{"formula": "vacancy-ordered double perovskite Cs2TeCl6", "sg": "Fm-3m", "xc": "GGA-PBEsol", "remark": "without LO-TO splitting", "top zone-centre optical mode [cm⁻¹]": 280, "observed": "highest zone-centre phonon = 286 cm⁻¹ (powder, Raman)"}
{"formula": "orthorhombic Fe₃NiB₂", "sg": "Fmm2", "xc": "DFT-LDA", "density of states within about 0.2 eV of the Fermi energy [states/eV per atom]": 0.997, "electron spin polarization in an energy window around E_F [%]": -22.13, "largest local spin magnetic moment μ_spin [μ_B]": 1.757}
{"formula": "cubic perovskite YAlO₃", "xc": "PBE0@PBE", "computed smallest direct gap [eV]": 6.092}
{"formula": "rhombohedral ordered Ga₃.₅Al₀.₅NAs₃", "sg": "R3", "xc": "PET-OMAD-S (machine-learned potential)", "elastic stiffness constant C44 [GPa]": 46.71, "ν_H": 0.247, "longitudinal acoustic velocity (polycrystalline average) [km s⁻¹]": 4.901, "transverse sound velocity v_t of the polycrystalline aggregate [km s⁻¹]": 2.840, "Θ_D (elastic) [K]": 358.4}